DFT results

Within HSE06, a neutral Ba vacancy (14-fold site) in Ba5Bi2O2 in P4/mmm (36-atom cell) is found to have a calculated widest gap near the Fermi level of 0.777 eV and a calculated gap between filled and empty levels of 0.000 eV.
Within HSE06, a neutral O interstitial in RbK4CuSb2 in R-3m (32-atom cell) is found to have a calculated widest gap near the Fermi level of 1.400 eV and a calculated gap between filled and empty levels of 1.400 eV.
Within r2SCAN, a Cd<sub>Ga</sub> center in GaNaGeO<sub>4</sub> in I-4, tetragonal (1 in 5) is found to have a calculated widest gap near the Fermi level of 3.268 eV and a calculated gap between filled and empty levels of 0.000 eV.
Ga2O3 in Ia-3 was studied in PBEsol+D3(BJ), where its calculated widest gap near the Fermi level equals 2.456 eV and its calculated gap between filled and empty levels equals 2.456 eV. Experiment gives Ga2O3 (β, monoclinic) a band gap of 4.8 eV (approximate).
Within GW (G0W0 from r2SCAN), a Be<sub>Zn</sub> center in wurtzite ZnTe in P6<sub>3</sub>mc, hexagonal (1 in 18) is found to have a calculated widest gap near the Fermi level of 2.568 eV and a calculated gap between filled and empty levels of 2.568 eV. Measurements on ZnTe (P63mc) find a band gap of 2.3 eV (nanostructure, micro-photoluminescence of single nanowires at room temperature).
Within r2SCAN+SOC, a Si<sub>Ga</sub> center (site 1 of 3) in Ga<sub>3</sub>In<sub>3</sub>P<sub>5</sub>As in Pm, monoclinic (1 in 6) is found to have a calculated widest gap near the Fermi level of 0.468 eV and a calculated gap between filled and empty levels of 0.000 eV.
A Vac<sub>Al</sub>[0] center in AlGaS<sub>2</sub>Se in Cm, monoclinic (30-atom cell) was studied in HSE06, where its calculated widest gap near the Fermi level equals 1.410 eV, its calculated gap between filled and empty levels equals 0.000 eV and its largest spin moment on one atom equals 0.163 μB.
A Pt<sub>Ag</sub> center in AgC<sub>4</sub>N<sub>3</sub> in Ima2, orthorhombic (1 in 6) was studied in rev-vdW-DF2, where its calculated widest gap near the Fermi level equals 1.867 eV and its calculated gap between filled and empty levels equals 0.415 eV.
Within M05-2X, GaIn<sub>6</sub>ScN<sub>8</sub> in C2/m, monoclinic is found to have a calculated widest gap near the Fermi level of 4.849 eV and a calculated gap between filled and empty levels of 4.849 eV.
A Vac<sub>Br</sub>[0] center in a sheet of BiSeBr (36-atom cell) was studied in sX-LDA, where its calculated widest gap near the Fermi level equals 1.210 eV, its calculated gap between filled and empty levels equals 0.309 eV and its net spin moment of the cell equals 1 μB.
Within PBEsol, B at the Zn position in wurtzite ZnSe in P6_3mc (1 in every 18 substituted) is found to have a calculated widest gap near the Fermi level of 1.236 eV and a calculated gap between filled and empty levels of 0.000 eV. When undoped ZnSe (wurtzite, P63mc) is measured, the band gap is 2.8 eV (300 K, direct).
Within HSE06, a Vac<sub>Se</sub>[0] center in LaNaSe<sub>2</sub> in R-3m, rhombohedral (52-atom cell) (remark: doubtful: a hybrid seldom loses a moment, so this one has probably kept a false state from its start) is found to have a calculated widest gap near the Fermi level of 2.747 eV, a net spin moment of the cell of 0.000 μB and a largest spin moment on one atom of 0.016 μB.
A Vac<sub>Zn</sub>[0] center (site 2 of 3) in Zn<sub>5</sub>HgTe<sub>6</sub> in P-4m2, tetragonal (24-atom cell) was studied in HSE06 (remark: doubtful: the moment doesn't fit the electron count, so bands are partly filled on this k-mesh), where its calculated widest gap near the Fermi level equals 1.203 eV, its calculated gap between filled and empty levels equals 0.000 eV, its net spin moment of the cell equals 1.248 μB and its largest spin moment on one atom equals 0.261 μB.
A S<sub>Br</sub> center in a sheet of RhBr<sub>3</sub> (1 in 24) was studied in PBEsol (remark: doubtful), where its calculated widest gap near the Fermi level equals 0.699 eV.
Within r2SCAN, a Co<sub>Zn</sub> center in ilmenite-type ZnGeO<sub>3</sub> in R-3, rhombohedral (1 in 8) is found to have a calculated widest gap near the Fermi level of 1.669 eV and a calculated gap between filled and empty levels of 1.669 eV.
A Se<sub>I</sub> center in ICl in Cmcm, orthorhombic (1 in 16) was studied in HSE06+D3(BJ), where its calculated widest gap near the Fermi level equals 1.612 eV, its calculated gap between filled and empty levels equals 1.612 eV, its net spin moment of the cell equals 1 μB and its largest spin moment on one atom equals 0.542 μB.
Within HSE06, a Ru<sub>V</sub> center (site 3 of 4) in V<sub>4</sub>SrO<sub>10</sub> in P-1, triclinic (1 in 8) (remark: doubtful) is found to have a calculated widest gap near the Fermi level of 2.318 eV.
Within HSE06, a Vac<sub>Li</sub>[0] center in TaLi<sub>3</sub>O<sub>4</sub> in I-43m, cubic (32-atom cell) is found to have a calculated widest gap near the Fermi level of 5.239 eV, a calculated gap between filled and empty levels of 0.000 eV, a net spin moment of the cell of 1 μB and a largest spin moment on one atom of 0.189 μB. As measured, undoped TaLi3O4 (alloy, Fm-3m) has a band gap of 4.65 eV.
Within HSE06, a neutral Li interstitial in MgPb2SnTe4 in P2/m (32-atom cell) is found to have a calculated widest gap near the Fermi level of 0.494 eV and a calculated gap between filled and empty levels of 0.000 eV.
A neutral Se vacancy (next to 1 Al and 2 In) in AgIn4AlSe8 in P-42m (28-atom cell) was studied in HSE06, where its calculated widest gap near the Fermi level equals 1.280 eV and its calculated gap between filled and empty levels equals 1.280 eV.
Within LDA, an As<sub>Ge</sub> center in Ge<sub>2</sub>N<sub>2</sub>O in Cm, monoclinic (1 in 12) is found to have a calculated widest gap near the Fermi level of 1.620 eV and a calculated gap between filled and empty levels of 0.238 eV.
Within HSE06, Rb substituting for K in KIBr6 in C2/m (1 in 4) is found to have a calculated widest gap near the Fermi level of 2.323 eV and a calculated gap between filled and empty levels of 2.323 eV.
Within r2SCAN, a Cl<sub>O</sub> center (site 4 of 4) in Nb<sub>2</sub>ScYO<sub>8</sub> in C2, monoclinic (1 in 16) is found to have a calculated widest gap near the Fermi level of 2.835 eV and a calculated gap between filled and empty levels of 0.600 eV.
A Vac<sub>Nb</sub>[0] center in NbFeBa<sub>2</sub>O<sub>6</sub> in Fm-3m, cubic (40-atom cell) was studied in MVS (remark: not the ground state), where its calculated widest gap near the Fermi level equals 0.670 eV and its calculated gap between filled and empty levels equals 0.000 eV.
A Se<sub>I</sub> center in MgH<sub>4</sub>O<sub>2</sub>I<sub>2</sub> in C2/m, monoclinic (1 in 6) was studied in HSE06, where its calculated widest gap near the Fermi level equals 2.874 eV, its calculated gap between filled and empty levels equals 1.655 eV, its net spin moment of the cell equals 1 μB and its largest spin moment on one atom equals 0.663 μB.
Sn<sub>2</sub>GeSi<sub>9</sub> in Pmm2, orthorhombic was studied in HSE06, where its calculated widest gap near the Fermi level equals 0.499 eV and its calculated gap between filled and empty levels equals 0.499 eV.
Within r2SCAN+D3(BJ), an In<sub>Ge</sub> center in CaIrO3-type MgGeO<sub>3</sub> (16.7% In) is found to have a calculated widest gap near the Fermi level of 3.095 eV and a calculated gap between filled and empty levels of 0.000 eV. When undoped MgGeO3 (Pbca) is measured, the optical gap is 5.68 eV (polycrystal, 295 K, diffuse reflectance).
Within HSE06, ThCaLi<sub>2</sub>Te<sub>4</sub> in P2/m, monoclinic is found to have a calculated widest gap near the Fermi level of 1.588 eV and a calculated gap between filled and empty levels of 1.588 eV.
Within HSE06, a Cd<sub>In</sub> center in In<sub>2</sub>CuLiSe<sub>4</sub> in I-42m, tetragonal (1 in 8) is found to have a calculated widest gap near the Fermi level of 1.363 eV and a calculated gap between filled and empty levels of 0.000 eV. When undoped In2CuLiSe4 (alloy, I-42d) is measured, the band gap is 1.5 eV.
A Vac<sub>Li</sub>[0] center (site 4 of 4) in Fe<sub>3</sub>NbLi<sub>4</sub>O<sub>12</sub> in P2, monoclinic (40-atom cell) was studied in HSE12 (remark: not the ground state), where its calculated widest gap near the Fermi level equals 1.117 eV, its calculated gap between filled and empty levels equals 1.117 eV, its net spin moment of the cell equals 19 μB and its largest spin moment on one atom equals 2.901 μB.
Within PBEsol, P substituting for S (site 2 of 2) in Na3BS3 in C2/c (1 in 12) (remark: doubtful) is found to have a calculated widest gap near the Fermi level of 1.234 eV.
A Si<sub>O</sub> center (next to 1 Sn) in Ruddlesden-Popper SnBa<sub>2</sub>O<sub>4</sub> in I4/mmm, tetragonal (1 in 20) was studied in DD-r2SCANH, where its calculated widest gap near the Fermi level equals 2.817 eV, its calculated gap between filled and empty levels equals 2.817 eV, its net spin moment of the cell equals 2 μB and its largest spin moment on one atom equals 0.766 μB.